DFT results

(102) monoclinic LaAgSe2 surface in P2_1/c, No. 14
functional: r2SCAN meta-GGA
ionisation energy: 4.73 eV

orthorhombic Li3BS3 in Pnma, No. 62
functional: r2SCAN meta-GGA
B_0: 28 GPa

monoclinic Zn2HfO4 in C2/m, No. 12, temperature: 300, mass of: Zn, mass: 112.4
functional: Boltzmann equation in r2SCAN, with Zn's mass set to 112.4
relative coherence contribution to the lattice thermal conductivity at room temperature (BTE, r2SCAN, one element's mass changed): 1.89 %
4-phonon to total scattering rate ratio τ_4ph⁻¹/τ_tot⁻¹ for heat-carrying modes with one element's mass rescaled (phonon BTE, r2SCAN, 300 K): 7.6 %
phonon mean free path at 50% cumulative lattice thermal conductivity at room temperature (BTE, r2SCAN, one element's mass changed): 74.6 nm
BTE-calculated LTC along the a axis at room temperature using r2SCAN with one element assigned a different mass: 9.26 W m⁻¹ K⁻¹
κ_l,b (300 K, BTE, r2SCAN, mass substitution on one element): 14.66 W m⁻¹ K⁻¹
κ_L along c at room temperature (r2SCAN BTE, mass of one atomic species changed): 13.00 W m⁻¹ K⁻¹

triclinic CuFe2(PO4)3 in P-1, No. 2
functional: r2SCAN+U
ΔE_f: -2.01 eV per atom

trigonal AgNb2Se4 in P3m1, No. 156
functional: r2SCAN+rVV10
shear modulus of elasticity: 26 GPa
Young's modulus of elasticity: 68 GPa

KIrSi in P4/nmm
functional: G0W0@r2SCAN
G0W0 electron lifetime at 2 eV: 8.2 fs
G₀W₀ IMFP for 2 eV electrons: 3.6 nm
G₀W₀ IMFP for 5 eV electrons: 0.6 nm
quasihole lifetime at 2 eV from one-shot GW: 7.8 fs
G0W0 hole inelastic mean free path at 2 eV: 2.44 nm

monoclinic Pd4AuB in C2/m, No. 12
functional: r2SCAN meta-GGA
shear modulus of elasticity: 41 GPa
Young's modulus of elasticity: 112 GPa

Ag2CdSiTe3Se in Cm
functional: r2SCAN meta-GGA
ion-clamped dielectric constant: 8.81

trigonal Ba5Nb4O15 in P-3m1, No. 164
functional: r2SCANh
calculated direct band gap: 4.07 eV
calculated E_g (with SOC): 4.03 eV
ρ: 6.28 g/cc
energy relative to competing phases: -43 meV atom⁻¹
measured: smallest direct gap = 3.9 eV (powder, diffuse reflectance), band gap = 3.85 eV (layered perovskite)

orthorhombic ScHfSi2 in Amm2, No. 38
functional: r2SCAN meta-GGA
ΔE_f: -0.84 eV per atom

kesterite Cu2ZnGeSe4, temperature: 300
functional: r2SCAN meta-GGA
c-axis lattice thermal conductivity at room temperature from the Boltzmann transport equation with r2SCAN: 6.36 W m⁻¹ K⁻¹
measured: Cu2ZnGeSe4 (phase not stated): thermal conductivity = 3.21 W/(m K) (300 K)

monoclinic Cd2Si2AsP3 in C2, No. 5
functional: perturbation theory (r2SCAN)
high-frequency dielectric constant used as input to AMSET: 10.0